Simulation summary

| compound | symmetry | system | measured | functional | remark | result |
|---|---|---|---|---|---|---|
| Al2 Lu1 O6 Sc1 | I-42m, no. 121 | - | - | GGA-PBEsol | - | lowest zone-centre optic mode frequency (negative when imaginary) -250.1 1/cm |
| Ga3 N8 Nb3 | Pm, no. 6 | -2% (100) biaxial strain | - | GGA-PBE | - | cell volume per atom 14 Å³/atom |
| WGeSi | Cm | +1% uniaxial strain along [010] | - | DFT-LDA | - | DOS near EF (about ±0.2 eV) 0.159 states/eV per atom |
| Hf1 Mo2 Ta1 W2 | Imm2, no. 44 | - | - | GGA-PBEsol | - | crystal density 14.72 g/cm^3; mean nearest-neighbor separation 2.778 Å; a-axis length 5.242 Å; length of lattice vector b 5.303 Å; c 7.459 Å; mean distance between the tantalum site and the 16 closest atoms 3.126 Å |
| α-Na2MoO4 | - | -0.5% strain applied along the [001] axis | unstrained Na2MoO4 (α, Fd-3m): static permittivity = 4.1 (ceramic, at 13.394 GHz, sintered at 660 °C) | r2SCAN meta-GGA | - | static k value 6 |
| InAlAsSb | Pm | - | - | GGA-PBEsol | - | cell volume per atom 28 Å³/atom |
| zinc-blende ZnSe | F-43m | +1.2% uniaxial strain along [110] | unstrained ZnSe (cubic, F-43m): density = 5.26 g/cm³ | GGA-PBEsol | - | crystal density 5.324 g/cm^3; mean nearest-neighbor separation 2.442 Å; minimum first-shell distance around Se 2.442 Å; longest Se–neighbour distance in the first coordination sphere 2.449 Å; average transverse strain -0.357 % |
| gamma′-Ni3Al | Pm-3m, no. 221 | - | ordered moment = 0.075 μB (cubic Cu3Au type (L1_2), for Ni, magnetisation) | LAK | - | DOS near EF (about ±0.2 eV) 0.441 states/eV per atom; mean Fermi speed 3.462 10⁵ m/s; spin polarization ratio near the Fermi energy -44.60 %; maximum spin magnetic moment on a single atom 0.422 μB |
| Br1 Cl1 Li6 O2 | P4/mmm, no. 123 | +3.6% strain applied along the [001] axis | - | GGA-PBE | - | strain energy Es 2.846 meV per atom; stress along the uniaxial loading direction (positive for tension) 2.158 GPa |
| Hf2 Si4 Ta1 Ti1 | Pmm2, no. 25 | - | - | MACE-MPA-0 (machine-learned potential) | without LO-TO splitting | highest-frequency Γ mode without LO–TO splitting 372 1/cm |
| rock-salt ZrN | - | - | volume = 11.99 Å³/atom (diffraction) | GGA-PBEsol | - | cell volume per atom 12 Å³/atom |
| Ba1 O6 Pt2 Sr1 | P-6m2, no. 187 | - | - | r2SCAN meta-GGA | - | cell volume per atom 15 Å³/atom |
| MgZnTe2 | R3m | - | - | PET-OMAD-S (machine-learned potential) | - | cell volume per atom 31 Å³/atom |
| NbMoAl6 | Cmmm | - | - | WC+SOC | - | DOS near EF (about ±0.2 eV) 0.404 states/eV per atom |
| H2 Mg1 | Imma, no. 74 | relaxed from Imma | H2 Mg1 (P42/mnm): volume = 10.27 Å³/atom (diffraction) | PET-MAD-S 1.6 (machine-learned potential) | - | cell volume per atom 16 Å³/atom |
| Cr2 F7 Rb1 | P2/m, no. 10 | - | - | PBE+U | - | cell volume per atom 17 Å³/atom |